DFT results

When Ag2SiS3 [Cc, No. 9] (uniaxial strain ∥ [010]: -2%) is calculated with DFT-HSE06, the mean atomic volume is 21.4 Å^3/atom.

We ran DFT-PBEsol on Cu6Ga2N [Fm-3m] (remark: doubtful) and found that its D(E) averaged from about 0.2 eV below to about 0.2 eV above E_F is 0.399 states/eV per atom.

When Pt2Cu2AsPS4 [Cm, No. 8] is calculated with DFT-r2SCAN, the calculated electronic band gap is 0.00 eV.

When MoReSi [P-62m] is calculated with DFT-PBEsol, the D(E) averaged from about 0.2 eV below to about 0.2 eV above E_F is 0.510 states/eV per atom, the G_VRH is 75.58 GPa, the Young's modulus E in the Hill approximation is 208.6 GPa, the elastic tensor component C11 is 375.5 GPa, the elastic tensor component C12 is 313.1 GPa and the elastic tensor component C13 is 190.5 GPa.

Experimentally, BeSe (F-43m) has an electronic permittivity of 6.1. We ran r²SCAN+D3(BJ) on beryllium selenide (BeSe) [P42/mnm, No. 136] and found that its average high-frequency dielectric constant is 5.367, its long-wavelength index of refraction (isotropic average) is 2.317 and its Δn (n_e − n_o) is -0.028.

We ran DFT-r2SCAN on TaNb2Co6Cu3 [Immm, No. 71] and found that its bulk modulus K is 233 GPa.

We ran DFT-r2SCAN on Ge3SeTe2 [P3m1, No. 156] and found that its formation energy from the elements is -0.07 eV atom⁻¹.

When ZrMoN [P31m, No. 157] is calculated with DFT (LDA), the D(E) averaged from about 0.2 eV below to about 0.2 eV above E_F is 0.377 states/eV per atom.

When RuIr3 [Fmmm] is calculated with DFT-PBEsol, the lattice parameter along the a axis is 5.389 angstrom, the b is 5.391 angstrom, the unit-cell parameter c is 7.633 angstrom, the calculated density is 20.30 g/cm^3, the average nearest-neighbor distance is 2.695 angstrom and the mean separation ⟨d⟩ between ruthenium and its 12 closest neighbors is 2.696 angstrom.

We ran r²SCANh on Ba4BiAsO8 [Cmmm, No. 65] and found that its calculated E_g^dir is 3.017 eV.

In experiments on Se (P3221), the smallest direct gap is 1.95 eV (at an unstated temperature). When elemental selenium (Se) [C2/m, No. 12] is calculated with r²SCAN+D3(BJ), the calculated E_g^dir is 1.026 eV.

When MgZn2O3 [I4/mmm, No. 139] ((001) plane strained biaxially by +1.5%) is calculated with r²SCAN-L, the energy difference ΔE with respect to the unstrained lattice is 2.328 meV per atom and the average in-plane stress (σ_xx + σ_yy)/2 (tensile > 0) is 3.247 GPa.

When TaNb [Fd-3m, No. 227] is calculated with DFT-HSE06, the mean atomic volume is 18.0 Å^3/atom.

When ZrMo3CN3 [Amm2, No. 38] (with the lattice vectors of ZrNb3CN3) is calculated with TM, the D(E) averaged from about 0.2 eV below to about 0.2 eV above E_F is 0.617 states/eV per atom.

When Ba2Pt2SnSbGe4 [Amm2] is calculated with r²SCAN+rVV10, the D(E) averaged from about 0.2 eV below to about 0.2 eV above E_F is 0.337 states/eV per atom.

We ran PBE0 on CdSiN2 [I-42d, No. 122] ((001) plane strained biaxially by -0.75%) and found that its calculated E_g^dir is 4.366 eV.

When YLuCu2Te4 [P2/m, No. 10] is calculated with DFT-PBEsol, the G_VRH is 21.92 GPa, the Young's modulus E in the Hill approximation is 57.05 GPa, the isotropic Poisson ratio (VRH) is 0.301, the polycrystalline longitudinal elastic wave velocity v_l is 3.298 km s⁻¹, the shear sound speed (polycrystalline) is 1.758 km s⁻¹ and the Debye temperature from elastic constants is 196.4 K.

We ran SevenNet-0 (machine-learned potential) on Sr2ZrTiO6 [C2/m, No. 12] and found that its formation energy from the elements is -3.22 eV atom⁻¹.

When Eu2Cu2SiGe [P-6m2, No. 187] is calculated with SevenNet-0 (machine-learned potential), the bulk modulus K is 64 GPa.

When InB4N3P2 [Imm2, No. 44] is calculated with DFT-HSE06, the calculated E_g^dir is 1.856 eV.

When CaInO6I [P312, No. 149] is calculated with DFT-PBEsol, the mean atomic volume is 13.6 Å^3/atom.

When Al5N2AsSb2 [R3m, No. 160] is calculated with DFT-HSE06 (remark: doubtful: it relaxed to a cell whose proportions differ from the given one's by over 8%), the mean atomic volume is 19.4 Å^3/atom.

We ran GW (G₀W₀@HSE06) on Ca4LaB3O10 [Cm] (at 2.5 GPa) and found that its calculated E_g^dir is 7.038 eV.

We ran MACE-MPA-0 (machine-learned potential) on Au9InSb2 [P-3m1] and found that its formation energy from the elements is 0.00 eV atom⁻¹.